According to GGA-PBEsol, In4P3Sb (No. 121) has an elastic tensor component C33 of 83.83 GPa, an elastic tensor component C44 of 37.69 GPa, a VRH Poisson's ratio of 0.293, a HV (empirical estimate) of 4.308 GPa, a vL (polycrystal) of 4.371 km s⁻¹ and a transverse sound velocity vt of the polycrystalline aggregate of 2.366 km s⁻¹. According to GGA-PBEsol, MoAs (P-6m2) has an elastic tensor component C33 of 418.7 GPa, an elastic tensor component C44 of 162.0 GPa, a highest Gamma-point phonon wavenumber of the calculated cell of 297.4 cm^-1, a VRH Poisson's ratio of 0.260, a vL (polycrystal) of 6.317 km s⁻¹ and a transverse sound velocity vt of the polycrystalline aggregate of 3.600 km s⁻¹. According to GGA-PBEsol, GeHf2Te3 (P-3m1) has an elastic tensor component C33 of 87.19 GPa, an elastic tensor component C44 of 11.03 GPa, a VRH Poisson's ratio of 0.324, a vL (polycrystal) of 2.993 km s⁻¹, a transverse sound velocity vt of the polycrystalline aggregate of 1.527 km s⁻¹ and a Debye temperature from elastic wave velocities of 175.8 K. At the GGA-PBEsol level, YVO4 (No. 141) shows an elastic tensor component C33 of 316.1 GPa, an elastic tensor component C44 of 45.88 GPa, a VRH Poisson's ratio of 0.337, a vL (polycrystal) of 6.927 km s⁻¹, a transverse sound velocity vt of the polycrystalline aggregate of 3.438 km s⁻¹ and a Debye temperature from elastic wave velocities of 486.7 K. Experimentally, it has a C33 of 313.7 GPa (zircon, 300 K, ultrasonic) and a C44 of 48.3 GPa. Experimentally, YVO4 (I41/amd) has a Poisson's ratio of 0.33 (single crystal, Nd-doped). According to HSE06 hybrid DFT, Mg2Y2ZnAu3 (No. 107) has an elastic tensor component C33 of 116.6 GPa, an elastic tensor component C44 of 38.36 GPa, a VRH Poisson's ratio of 0.287, a vL (polycrystal) of 3.668 km s⁻¹, a transverse sound velocity vt of the polycrystalline aggregate of 2.005 km s⁻¹ and a Debye temperature from elastic wave velocities of 243.0 K. At the GGA-PBEsol level, Ta5MoCN5 (No. 156) shows an elastic tensor component C33 of 828.8 GPa, an elastic tensor component C44 of 209.7 GPa, a VRH Poisson's ratio of 0.230, a vL (polycrystal) of 6.851 km s⁻¹, a transverse sound velocity vt of the polycrystalline aggregate of 4.057 km s⁻¹ and a Debye temperature from elastic wave velocities of 608.9 K. According to GGA-PBEsol, MoWO4 (No. 113) has an elastic tensor component C33 of 448.1 GPa, an elastic tensor component C44 of 134.6 GPa and a VRH Poisson's ratio of 0.291. At the GGA-PBEsol level, Mo5PtAl2 (No. 115) shows an elastic tensor component C33 of 401.0 GPa, an elastic tensor component C44 of 70.36 GPa, a VRH Poisson's ratio of 0.322, a vL (polycrystal) of 5.945 km s⁻¹, a transverse sound velocity vt of the polycrystalline aggregate of 3.046 km s⁻¹ and a Debye temperature from elastic wave velocities of 411.8 K. At the GGA-PBEsol level, SnTl2Se2O8 (R-3m) shows an elastic tensor component C33 of 48.20 GPa, an elastic tensor component C44 of 10.55 GPa, a VRH Poisson's ratio of 0.364, a vL (polycrystal) of 2.757 km s⁻¹, a transverse sound velocity vt of the polycrystalline aggregate of 1.275 km s⁻¹ and a Debye temperature from elastic wave velocities of 169.5 K. At the HSE06 hybrid DFT level, Fr2KInH2F4 (I4/mmm) shows an elastic tensor component C33 of 38.61 GPa, an elastic tensor component C44 of 10.54 GPa, a VRH Poisson's ratio of 0.278, a vL (polycrystal) of 2.894 km s⁻¹, a transverse sound velocity vt of the polycrystalline aggregate of 1.605 km s⁻¹ and a Debye temperature from elastic wave velocities of 193.8 K. At the GGA-PBEsol level, Mg3Y3IrSi2 (No. 189) shows an elastic tensor component C33 of 138.0 GPa, an elastic tensor component C44 of 72.84 GPa, a VRH Poisson's ratio of 0.229, a vL (polycrystal) of 5.431 km s⁻¹, a transverse sound velocity vt of the polycrystalline aggregate of 3.219 km s⁻¹ and a Debye temperature from elastic wave velocities of 386.8 K. At the SG4 level, SrIr3B2 (P6/mmm) shows an elastic tensor component C33 of 487.9 GPa, an elastic tensor component C44 of 134.3 GPa, a VRH Poisson's ratio of 0.257, a vL (polycrystal) of 5.524 km s⁻¹, a transverse sound velocity vt of the polycrystalline aggregate of 3.159 km s⁻¹ and a Debye temperature from elastic wave velocities of 438.7 K. According to GGA-PBEsol, Fe3GaSi2 (No. 191) has an elastic tensor component C33 of 324.3 GPa, an elastic tensor component C44 of 92.96 GPa, a highest Gamma-point phonon wavenumber of the calculated cell of 478.5 cm^-1, a largest atomic spin magnetic moment of 1.501 μB, a VRH Poisson's ratio of 0.255 and a vL (polycrystal) of 7.144 km s⁻¹. At the GGA-PBEsol level, Mg2YAs2 (No. 164) shows an elastic tensor component C33 of 109.8 GPa, an elastic tensor component C44 of 53.95 GPa, a VRH Poisson's ratio of 0.263, a vL (polycrystal) of 5.261 km s⁻¹, a transverse sound velocity vt of the polycrystalline aggregate of 2.981 km s⁻¹ and a Debye temperature from elastic wave velocities of 353.0 K. According to GGA-PBEsol, KAlC2O6 (No. 148) has an elastic tensor component C33 of 59.57 GPa, an elastic tensor component C44 of 20.73 GPa, a VRH Poisson's ratio of 0.258, a vL (polycrystal) of 6.508 km s⁻¹, a transverse sound velocity vt of the polycrystalline aggregate of 3.717 km s⁻¹ and a Debye temperature from elastic wave velocities of 546.3 K. According to GGA-PBEsol, Hf4Mo (No. 87) has an elastic tensor component C33 of 224.9 GPa, an elastic tensor component C44 of 56.41 GPa, a VRH Poisson's ratio of 0.312, a vL (polycrystal) of 3.732 km s⁻¹, a transverse sound velocity vt of the polycrystalline aggregate of 1.951 km s⁻¹ and a Debye temperature from elastic wave velocities of 239.0 K. According to GGA-PBEsol, CaNiCN (No. 129) has an elastic tensor component C33 of 324.6 GPa, an elastic tensor component C44 of 74.34 GPa, a VRH Poisson's ratio of 0.279, a vL (polycrystal) of 7.468 km s⁻¹, a transverse sound velocity vt of the polycrystalline aggregate of 4.137 km s⁻¹ and a Debye temperature from elastic wave velocities of 621.2 K. At the GGA-PBEsol level, TaTiW4Mo2 (No. 115) shows an elastic tensor component C33 of 450.8 GPa, an elastic tensor component C44 of 101.9 GPa, a VRH Poisson's ratio of 0.316, a vL (polycrystal) of 5.258 km s⁻¹, a transverse sound velocity vt of the polycrystalline aggregate of 2.725 km s⁻¹ and a Debye temperature from elastic wave velocities of 362.7 K. At the r2SCAN meta-GGA level, pyrite-type Ir3Te8 (No. 148) shows an elastic tensor component C33 of 141.4 GPa, an elastic tensor component C44 of 67.29 GPa, a VRH Poisson's ratio of 0.203, a vL (polycrystal) of 3.924 km s⁻¹, a transverse sound velocity vt of the polycrystalline aggregate of 2.396 km s⁻¹ and a Debye temperature from elastic wave velocities of 269.6 K. According to r2SCAN meta-GGA, MoB4 (No. 194) has an elastic tensor component C33 of 938.2 GPa, an elastic tensor component C44 of 193.4 GPa, a VRH Poisson's ratio of 0.190, a vL (polycrystal) of 10.25 km s⁻¹, a transverse sound velocity vt of the polycrystalline aggregate of 6.341 km s⁻¹ and a Debye temperature from elastic wave velocities of 1031 K. According to GGA-PBEsol, Hf2Au3 (No. 129) has an elastic tensor component C33 of 277.8 GPa, an elastic tensor component C44 of 80.31 GPa and a VRH Poisson's ratio of 0.333. At the GGA-PBEsol level, Pb3SeTe2 (P-3m1) shows an elastic tensor component C33 of 67.35 GPa, an elastic tensor component C44 of 45.82 GPa, a VRH Poisson's ratio of 0.254, a vL (polycrystal) of 3.184 km s⁻¹, a transverse sound velocity vt of the polycrystalline aggregate of 1.829 km s⁻¹ and a Debye temperature from elastic wave velocities of 191.1 K. At the GGA-PBEsol level, MgNb2Ir3 (P4/mmm) shows an elastic tensor component C33 of 281.7 GPa, an elastic tensor component C44 of 121.9 GPa, a VRH Poisson's ratio of 0.309, a vL (polycrystal) of 4.827 km s⁻¹, a transverse sound velocity vt of the polycrystalline aggregate of 2.539 km s⁻¹ and a Debye temperature from elastic wave velocities of 339.7 K. At the GGA-PBEsol level, YIrGa5 (No. 123) shows an elastic tensor component C33 of 175.9 GPa, an elastic tensor component C44 of 51.64 GPa, a VRH Poisson's ratio of 0.288, a vL (polycrystal) of 4.490 km s⁻¹, a transverse sound velocity vt of the polycrystalline aggregate of 2.450 km s⁻¹ and a Debye temperature from elastic wave velocities of 311.7 K. According to GGA-PBEsol, V6CoSe2 (No. 189) has an elastic tensor component C33 of 262.9 GPa, an elastic tensor component C44 of 60.95 GPa, a VRH Poisson's ratio of 0.343, a vL (polycrystal) of 6.229 km s⁻¹, a transverse sound velocity vt of the polycrystalline aggregate of 3.043 km s⁻¹ and a Debye temperature from elastic wave velocities of 430.8 K. According to GGA-PBEsol, Ba5In (P4/mmm) has an elastic tensor component C33 of 12.00 GPa, an elastic tensor component C44 of 9.32 GPa, a VRH Poisson's ratio of 0.228, a vL (polycrystal) of 2.124 km s⁻¹, a transverse sound velocity vt of the polycrystalline aggregate of 1.261 km s⁻¹ and a Debye temperature from elastic wave velocities of 112.1 K. At the GGA-PBEsol level, CaRuCuSi2 (No. 119) shows an elastic tensor component C33 of 189.3 GPa, an elastic tensor component C44 of 75.33 GPa, a Drude plasma energy ħω_p averaged over directions of 4.147 eV, an in-plane Drude plasma frequency of 4.365 eV, a bare c-axis plasma frequency ωp,c of 3.674 eV and a product of resistivity and electron mean free path, averaged over directions of 13.24 10⁻¹⁶ Ω m². At the GGA-PBEsol level, Mg2AgGaS4 (No. 121) shows an elastic tensor component C33 of 74.93 GPa, an elastic tensor component C44 of 26.64 GPa, a VRH Poisson's ratio of 0.361, a vL (polycrystal) of 5.154 km s⁻¹, a transverse sound velocity vt of the polycrystalline aggregate of 2.403 km s⁻¹ and a Debye temperature from elastic wave velocities of 288.7 K. At the B3LYP level, Ti2Si5C7 (No. 160) shows an elastic tensor component C33 of 434.1 GPa, an elastic tensor component C44 of 65.73 GPa, a VRH Poisson's ratio of 0.260, a vL (polycrystal) of 10.16 km s⁻¹, a transverse sound velocity vt of the polycrystalline aggregate of 5.785 km s⁻¹ and a Debye temperature from elastic wave velocities of 854.1 K. At the GGA-PBEsol level, CaPbSO6 (P312) shows an elastic tensor component C33 of 119.0 GPa, an elastic tensor component C44 of 36.86 GPa, a VRH Poisson's ratio of 0.309, a vL (polycrystal) of 5.449 km s⁻¹, a transverse sound velocity vt of the polycrystalline aggregate of 2.862 km s⁻¹ and a Debye temperature from elastic wave velocities of 412.1 K. At the HSE06 hybrid DFT level, Sr2SnAgN (No. 123) shows an elastic tensor component C33 of 110.3 GPa, an elastic tensor component C44 of 27.93 GPa, a VRH Poisson's ratio of 0.249, a vL (polycrystal) of 4.014 km s⁻¹, a transverse sound velocity vt of the polycrystalline aggregate of 2.319 km s⁻¹ and a Debye temperature from elastic wave velocities of 262.8 K. According to GGA-PBEsol, YPdAl5 (No. 123) has an elastic tensor component C33 of 195.5 GPa, an elastic tensor component C44 of 58.23 GPa, a VRH Poisson's ratio of 0.229, a vL (polycrystal) of 6.437 km s⁻¹, a transverse sound velocity vt of the polycrystalline aggregate of 3.817 km s⁻¹ and a Debye temperature from elastic wave velocities of 480.5 K.